formula & space group & system & theory & remark & result & measured \\
\hline
ScTiCo$_2$Si$_2$ & P2$_1$/m, no. 11 & (101) slab & RPBE & - & adsorption energy of H by RPBE -0.86 eV; adsorption energy of NH2 by RPBE -1.00 eV; adsorption energy of H less that of NH2 by RPBE 0.13 eV & - \\
TiSi$_2$O$_6$ & C2/m, no. 12 & (021) slab & r2SCAN meta-GGA & - & surface energy 0.98 J/m2 & - \\
KHf$_2$Ta$_6$C$_4$Se$_8$ & P$\bar{3}$m1, no. 164 & (0001) slab, slab: large & the study of adsorption in BEEF-vdW (on RPBE's structures) & - & spread of the adsorption energy of O over BEEF-vdW's ensemble 0.12 eV & - \\
K$_2$V$_3$O$_8$ & P4bm, no. 100 & - & r²SCAN+U & - & shear modulus 19 GPa; Young's modulus 50 GPa & - \\
RbKSi$_2$ & P$\bar{4}$2c, no. 112 & - & r2SCAN meta-GGA & - & density 2.26 g/cm³; energy above competing phases 1 meV/atom; cohesive energy 2.87 eV/atom & - \\
PbIn16Se7S16 & C2 & (31-1) surface & r2SCAN meta-GGA & may be polar & surface energy 0.36 J/m2 & - \\
Zr5Pd6Sn9 & Pnna & - & r2SCAN meta-GGA & - & volume 22.0 Å³/atom & - \\
V$_6$TcRu & I4/mmm, no. 139 & (105) slab & r2SCAN meta-GGA & - & work function 3.83 eV & - \\
Sc$_2$Ta$_3$Hg$_2$C$_4$ & R$\bar{3}$m, no. 166 & - & r2SCAN meta-GGA & - & volume 14.2 Å³/atom & - \\
Ba$_4$CuZn$_3$Si$_{19}$ & R3c, no. 161 & (21$\bar{3}$1) slab & r2SCAN meta-GGA & - & surface energy 0.93 J/m2 & - \\
WPd$_3$ & R$\bar{3}$m, no. 166 & - & r2SCAN meta-GGA & - & energy of formation 0.00 eV/atom & - \\
Zr$_4$W$_3$Mo$_3$Re$_2$ & C2/m, no. 12 & (111) slab & r2SCAN meta-GGA & - & surface energy 3.16 J/m2 & - \\
cadmium zirconate (CdZrO$_3$) & R$\bar{3}$, no. 148 & - & r2SCAN meta-GGA & - & density 6.29 g/cm³; energy above competing phases 35 meV/atom; cohesive energy 5.77 eV/atom & - \\
B2 YRh & Pm$\bar{3}$m, no. 221 & (221) slab & r2SCAN meta-GGA & - & work function 3.10 eV & - \\
GeNb3S6 & P63/mcm & - & r2SCAN meta-GGA & - & shear modulus 50 GPa; Young's modulus 121 GPa & - \\
La2S3 & I-42d & - & r2SCAN meta-GGA & - & volume 25.3 Å³/atom & La2S3 (Pnma): volume = 25.78 Å³/atom (diffraction) \\
Dy$_5$Cr(BO$_3$)$_6$ & P$\bar{3}$, no. 147 & - & r2SCAN meta-GGA & 4f moments left out; the magnetic order is undecided & largest atomic moment 2.48 μB; magnetisation 0.10 T; lead of parallel spins over the best other order 0.0 meV per magnetic atom & - \\
Hf$_4$O$_5$ & I4/m, no. 87 & (001) slab & r2SCAN meta-GGA & - & work function 2.15 eV & - \\
KInO$_2$ & R$\bar{3}$m, no. 166 & (10$\bar{1}$4) slab & the study of adsorption in HSE06 (starting from r²SCAN's structures) & - & adsorption energy of CO by HSE06 -0.61 eV & - \\
BiAuS$_2$ & P3$_1$21, no. 152 & - & r²SCAN+rVV10 & - & energy of formation -0.25 eV/atom & - \\
Ac2InO2 & I4/mmm & - & r2SCAN meta-GGA & - & energy of formation -2.62 eV/atom & - \\
Cd(NH$_3$)$_2$F$_2$ & C2, no. 5 & - & r²SCAN+D4 & - & net moment 0.00 μB/atom & - \\
CdSnO$_2$(OH)$_2$ & Cm, no. 8 & (010) slab & r2SCAN meta-GGA & - & work function 6.18 eV & - \\
Ta$_3$Ir$_{12}$Ge$_2$ & Amm2, no. 38 & - & r2SCAN meta-GGA & - & volume 15.3 Å³/atom & - \\
Zr$_4$NbMo$_{12}$SbO$_{48}$ & P3, no. 143 & - & r²SCAN+rVV10 & - & energy of formation -2.39 eV/atom & - \\
AgMo$_3$O$_{10}$ & P2/c, no. 13 & - & r²SCAN+U & - & largest atomic moment 0.45 μB; magnetisation 0.00 T; lead of parallel spins over the best other order -16 meV per magnetic atom & - \\
ThHf$_2$O$_6$ & Pbcn, no. 60 & (311) slab, against: GaN & band alignment (HSE06, as a correction to r²SCAN) & - & barrier for electrons from GaN by HSE06 1.90 eV; barrier for holes from GaN by HSE06 1.46 eV; limiting barrier from GaN by HSE06 at the most stable face 1.46 eV & - \\
Li$_6$VO$_5$Cl & F$\bar{4}$3m, no. 216 & - & HSE06 hybrid DFT & - & calculated least direct gap 5.04 eV & - \\
Y2ZnSbBr & R-3m & - & r2SCAN meta-GGA & - & energy of formation -1.26 eV/atom & - \\
PtInSn & F$\bar{4}$3m, no. 216 & (111) slab & RPBE & on the In side of (111), nearest to In and Pt & energy of CH4's fragments side by side in RPBE 1.01 eV & - \\
PbCu$_2$SiS$_4$ & P3$_1$21, no. 152 & - & HSE06 hybrid DFT & - & calculated band gap 2.34 eV & PbCu2SiS4 (α, trigonal): band gap = 1.69 eV \\
Ca11ThC24 & C2/m & - & r²SCANh & - & energy of formation -0.14 eV/atom & - \\